{"compound": "HgIn2S4", "space_group": "Fd-3m", "method": "HSE06", "computed least direct gap [eV]": 1.70, "expt.": "smallest direct gap = 1.75 eV (optical reflection)"}
{"compound": "In2TeS5", "space_group": "P1", "method": "r²SCAN", "computed least direct gap [eV]": 2.24}
{"compound": "Sc3MoO6", "space_group": "R-3, #148", "method": "HSE06", "computed least direct gap [eV]": 3.05, "computed band gap with spin-orbit coupling [eV]": 3.00, "density [g/cm³]": 4.55, "energy above competing phases [meV/atom]": 38}
{"compound": "LiCaSb", "space_group": "Pnma", "method": "HSE06", "computed least direct gap [eV]": 1.22, "computed band gap with spin-orbit coupling [eV]": 1.06}
{"compound": "HgZn2Te3", "space_group": "Cc, #9", "method": "HSE06", "computed least direct gap [eV]": 1.33, "density [g/cm³]": 6.39, "energy above competing phases [meV/atom]": 5}
{"compound": "K3BP2", "space_group": "C2/c, #15", "method": "HSE06", "computed least direct gap [eV]": 2.60}
{"compound": "Sc4Nb3Sb(PO4)8(SO4)4", "space_group": "P1, #1", "method": "r2SCANh", "computed least direct gap [eV]": 4.00, "computed band gap with spin-orbit coupling [eV]": 4.00, "density [g/cm³]": 2.94, "energy above competing phases [meV/atom]": 32}
{"compound": "tetraindium tritelluride", "space_group": "Pnnm, #58", "method": "HSE06", "computed least direct gap [eV]": 0.52, "computed band gap with spin-orbit coupling [eV]": 0.47, "expt.": "band gap = 0.48 eV (In4Se3 type, orthorhombic, direct), band gap = 0.48 eV"}